InGa2ScN4 (space group P3m1); PBEsol; computed band gap 1.12 eV
trigonal PdNa2C2 (space group P-3m1); HSE06; computed smallest direct gap 1.611 eV; vs lab value: smallest direct gap 2.09 eV (powder, diffuse reflectance)
TiMoN2 (space group P-3m1), P-3m1 order with 62% unlike pairs; MACE-MPA-0 (machine-learned potential); volume 9.9 Å³ per atom
RuSi2 (space group P6/mmm); PBE; density of states within about 0.2 eV of the Fermi level 0.582 states/eV per atom; energy relative to the fluorite structure 482.0 meV/atom
hexagonal ordered Si0.25Ge0.75 (space group P-6m2), uniaxially strained by +2% along [1-100], zero transverse strain; PBEsol (remark: without LO-TO splitting); highest zone-center phonon 444 cm⁻¹
Cd3F2Br4 (space group I4/mmm); r2SCAN; shear modulus (Hill average) 10.78 GPa; Young's modulus (Hill average) 29.00 GPa; elastic constant C11 47.42 GPa; elastic constant C12 21.95 GPa; elastic constant C13 12.10 GPa
Al2SiO5 (space group Pnnm), -2.25% biaxial strain in the (001) plane; vdW-DF2; computed smallest direct gap 4.956 eV; vs lab value: unstrained Al2SiO5 (andalusite, Pnnm): band gap 9.2 eV (300 K, normal-incidence specular reflectance)
rhombohedral FeRuBi2O6 (space group R3), -1.6% uniaxial deformation along [0001]; PBE; lattice constant a 5.681 Å; lattice constant c 13.67 Å; density 8.748 g/cm³; mean distance to the nearest neighbour 2.090 Å; shortest distance from Ru to its first shell of neighbours 2.045 Å; longest distance from Ru to its first shell of neighbours 2.050 Å